DFT results

Formula, Space group, Case, experiment, Functional, Remark, Result
YRhIn2, Cmcm, -, -, CHGNet 0.3.0 (machine-learned potential), without LO-TO splitting, highest Γ-point phonon frequency 124 cm-1
Al2ZrTi, P4mm, -, -, DFT (r2SCAN), -, "average DOS within approximately ±0.2 eV of the Fermi level 0.810 states/eV per atom; Fermi-surface average of vF 3.326 10⁵ m/s; direction-averaged ωp 4.226 eV; unscreened plasma energy in the basal plane 4.774 eV; c-axis unscreened plasma energy 2.830 eV; bulk resistivity × MFP, directional mean 11.52 10⁻¹⁶ Ω m²"
Ga3AlAs2Sb2, R3m, +1% [1-100] uniaxial strain, -, GAM, -, volume 28.2 A^3/atom
Al5As3Sb2, I-4m2, -, -, PET-OMAD-S+D3(BJ) (machine-learned potential), without LO-TO splitting, highest Γ-point phonon frequency 373 cm-1
HgZn3STe3, Amm2, -, -, r2SCAN+rVV10, -, volume 27.3 A^3/atom
NbTiGe, I4/mmm, -, -, SOGGA11, -, calculated energy gap 0.00 eV
In3Te4, R-3m, +0.75% [1-100] uniaxial strain, -, r2SCAN+D3(BJ), -, volume 31.1 A^3/atom
Zr4PdAu, I422, -, -, DFT-PBEsol, -, lowest Γ-point phonon frequency excluding acoustic modes (imaginary reported as negative) 96.61 cm-1
NiLi7, Fm-3m, -, -, DFT-PBEsol, -, ν (Hill average) 0.320; longitudinal sound speed in the polycrystalline material 4.954 km s⁻¹; transverse elastic wave velocity in the polycrystal 2.550 km s⁻¹; Debye temperature from elastic constants 338.8 K
InGaZnO4, R3m, -, InGaZnO4 (R-3m): band gap 3.5 eV (single crystal), hybrid DFT (HSE06), -, calculated energy gap 3.00 eV
Ba2Lu2O5, P4/mmm, -, -, mBJ, -, harmonic mean of the directional hole effective masses 2.059 m₀
A15 V3Ge, -, -2.4% [110] uniaxial strain, unstrained V3Ge (Pm-3n): volume 13.61 Å³/atom (diffraction), DFT (r2SCAN), -, volume 13.2 A^3/atom
Ca2Pd3In, R-3m, -, -, DFT-PBEsol, -, average DOS within approximately ±0.2 eV of the Fermi level 0.430 states/eV per atom
Nb3CuAu2Zn6, Cmmm, -2.4% [010] uniaxial strain, -, DFT-PBEsol, -, average DOS within approximately ±0.4 eV of the Fermi level 0.409 states/eV per atom; applied uniaxial stress (σ > 0 for tension) -2.066 GPa
SrLa2O2F4, I4/mmm, -, -, hybrid DFT (HSE06), -, volume 14.9 A^3/atom
GeClBr, Pnma, using the GeClI cell parameters, -, vdW-DF, -, calculated energy gap 2.62 eV
Zr3Si3N8, R-3m, -, -, PET-OMat-S (machine-learned potential), -, bulk modulus B0 210 GPa
Al5P3As2, Imm2, -, -, optB88-vdW, -, harmonic mean of the directional hole effective masses 0.420 m₀
GaPbIO6, P312, -, -, hybrid DFT (HSE06), -, calculated energy gap 3.15 eV
KNa4F5, R-3m, -, -, DFT (r2SCAN), -, volume 13.3 A^3/atom
CsRbHgO2, I4mm, -, -, SevenNet-l3i5+D3(BJ) (machine-learned potential), -, second-order elastic constant C44 7.74 GPa; ν (Hill average) 0.318; longitudinal sound speed in the polycrystalline material 2.586 km s⁻¹; transverse elastic wave velocity in the polycrystal 1.335 km s⁻¹; Debye temperature from elastic constants 148.8 K
Mg2CaBN3, P63/mmc, -, -, DFT-PBEsol, without LO-TO splitting, highest Γ-point phonon frequency 1723 cm-1
infinite-layer CaCuO2, -, "(100) biaxial strain, ε = +2%", -, PET-OMAD-S (machine-learned potential), -, lowest Γ-point phonon frequency excluding acoustic modes (imaginary reported as negative) 91.51 cm-1
Zr6SnSi, Pm-3, -, -, SevenNet-l3i5 (machine-learned potential), -, volume 20.9 A^3/atom